orthorhombic CuGeO3 | r²SCAN+D4, with HSE06's ε∞ | static dielectric constant: 6.7
rock-salt CaO (space group Fm-3m) | HSE06 hybrid DFT | static dielectric constant: 14.1 [measured: static permittivity = 11.8 (283 K, at 2 MHz)]
BaTi4O9 (space group Pmmn) | r²SCAN+D4 | static dielectric constant: 44.6 [measured: static permittivity = 40 (ceramic, at 4 GHz)]
diamond (C) | r²SCAN0 | static dielectric constant: 5.5 [measured: static permittivity = 5.7 (roughly)]
Ruddlesden-Popper Sr2TiO4 | HSE06 hybrid DFT | static dielectric constant: 64.6 [measured: static permittivity = 50]
YAG (Y3Al5O12) (space group Ia-3d) | DFT (PBE) | static dielectric constant: 12.5 [measured: static permittivity = 10.6 (300 K, whispering-gallery modes)]
weissbergite (TlSbS2) | HSEsol | static dielectric constant: 59.5 [measured: static permittivity = 11.891 (300 K)]
chalcopyrite ZnGeP2 | BLYP | static dielectric constant: 15.4 [measured: static permittivity = 11.48 (chalcopyrite)]
rutile (TiO2) | r2SCAN meta-GGA | static dielectric constant: 670.0 [measured: static permittivity = 100 (rutile, static)]
perovskite KMgF3 (space group Pm-3m) | HSE06+D3 | static dielectric constant: 6.1 [measured: static permittivity = 5.39 (single crystal, infrared reflectivity at room temperature)]
antifluorite Mg2Ge (space group Fm-3m) | r²SCAN+rVV10 | static dielectric constant: 19.3 [measured: static permittivity = 21.7]
double perovskite Ca2AlNbO6 | revPBE | static dielectric constant: 29.9 [measured: static permittivity = 30 (dielectric resonator)]
Ag6Mo10O33 (space group P-1) | DFT (PBE) (remark: it relaxed far from the starting structure) | static dielectric constant: 17.1 [measured: static permittivity = 14 (ceramic, microwave frequency, sintered at 500 °C)]
wolframite-type MgMoO4 | PBE+D3 | static dielectric constant: 15.3 [measured: MgMoO4 (C2/m): static permittivity = 7.07 (ceramic, microwave frequency)]
double perovskite Ca2InNbO6 | PBE+D3 | static dielectric constant: 29.4 [measured: Ca(In0.5Nb0.5)O3 (alloy, perovskite): static permittivity = 30 (ceramic, microwave frequency)]
beta-LiGaO2 | revPBE+D3 | static dielectric constant: 6.9 [measured: static permittivity = 8.5 (for longitudinal-wave transducer element)]